compound & symmetry & measured & theory & remark & result \\
\hline
orthorhombic Nb₂Bi₂SrO₉ & Cmc2₁, no. 36 & - & HSEsol & the highest polar mode's & ωTO(Γ) 921 cm^-1 \\
AlV₂C MAX phase & P6₃/mmc, no. 194 & a = 2.91, c = 13.14 Å (powder, XRD) & r2SCAN+D4 & - & a 2.878 Å; unit-cell edge length c 13.080 Å \\
pyrophanite (TiMnO₃) & - & volume 10.89 Å³/atom (diffraction) & optB86b-vdW & - & volume 10.7 Å^3/atom \\
cubic NbN & - & NbN (hexagonal): formation enthalpy -56.8 kcal/mol & vdW-DF2 & - & ΔEf -0.87 eV/atom \\